Simulation summary

In the lab, MoN (P63mc) shows a volume of 10.01 Å³/atom (diffraction). PET-MAD-S 1.6 (machine-learned potential) predicts that NiAs-type MoN (P63/mmc) has an average volume per atom of 10.0 A^3/atom.
PET-OMat-S (machine-learned potential) predicts that Ag4PdCuSn2 (Pm) has an average volume per atom of 18.0 A^3/atom.
PBEsol gives CuCNTe (R3m) an average volume per atom of 22.8 A^3/atom.
In experiments on unstrained SiO2 (P41212), the volume is 14.36 Å³/atom (301 K, diffraction). PBEsol gives α-cristobalite SiO2 (P41212) (+2.4% biaxial strain in the (001) plane) an average volume per atom of 15.8 A^3/atom.
In the lab, PbZrO3 (Pbam) shows a volume of 14.27 Å³/atom (100 K, diffraction). PBEsol gives PbZrO3 (Pnma) an average volume per atom of 13.9 A^3/atom.
PBE+D3(BJ) gives Mo2WNbSe8 (P3m1) (at 6 GPa) an average volume per atom of 18.4 A^3/atom.
SevenNet-l3i5 (machine-learned potential) predicts that Zr2GeSiO8 (C2/m) has an average volume per atom of 11.1 A^3/atom.
PBE gives Hf3Ti4N7 (R-3m) (-0.8% biaxial strain in the (0001) plane) an average volume per atom of 10.4 A^3/atom.
PBE gives WMoN2 (Pmma) (+2% uniaxial strain along [010]) an average volume per atom of 10.3 A^3/atom.
LDA gives CeLaB8C4 (I4/mmm) an average volume per atom of 9.0 A^3/atom.
PBE gives cubic perovskite CaHfO3 (Pm-3m) (at 3 GPa) an average volume per atom of 13.8 A^3/atom.
As measured, unstrained TiPbO3 (P4mm) has a volume of 12.68 Å³/atom (298 K, diffraction). PBEsol predicts that tetragonal TiPbO3 (biaxially strained by -1.6% in the (110) plane) has an average volume per atom of 12.4 A^3/atom.
PBE gives CuPt-ordered AlGaAs2 (R3m) an average volume per atom of 23.8 A^3/atom.
In the lab, NaMgF3 (Pnma) shows a volume of 11.27 Å³/atom (275 K, diffraction). r2SCAN gives NaMgF3 (Pm-3m) an average volume per atom of 11.7 A^3/atom.
PBE gives SrFe5P3 (Cmcm) an average volume per atom of 13.7 A^3/atom.
PBEsol gives CdCu2O3 (P3m1) an average volume per atom of 12.6 A^3/atom.
PET-OMat-S (machine-learned potential) predicts that Sn3Ag5Ni4 (P3m1) (at 6 GPa) has an average volume per atom of 15.6 A^3/atom.
PET-MAD-S 1.6 (machine-learned potential) predicts that Mo3NbN4 (C2/m) (biaxially strained by -0.5% in the (010) plane) has an average volume per atom of 10.2 A^3/atom.
MACE-MPA-0 (machine-learned potential) predicts that Hf3NbO8 (Amm2) has an average volume per atom of 11.2 A^3/atom.
CHGNet 0.3.0 (machine-learned potential) gives ZrTiO4 (P21/m) (remark: doubtful: the cell's symmetry or starting geometry may have kept it from a lower structure) an average volume per atom of 12.2 A^3/atom.
Experimentally, ZrSiO4 (I41/amd) has a volume of 10.97 Å³/atom (diffraction). r2SCAN gives ZrSiO4 (Cm) an average volume per atom of 23.4 A^3/atom.
PBE gives AuPt (Pm-3m) an average volume per atom of 16.9 A^3/atom.
Experiment gives unstrained GdN (Fm-3m) a volume of 15.62 Å³/atom (diffraction). PET-OMat-S (machine-learned potential) predicts that GdN (Fm-3m) (-4.5% biaxial strain in the (001) plane) has an average volume per atom of 14.5 A^3/atom.
PBEsol gives GeBiSbSe4 (I-4m2) an average volume per atom of 26.0 A^3/atom.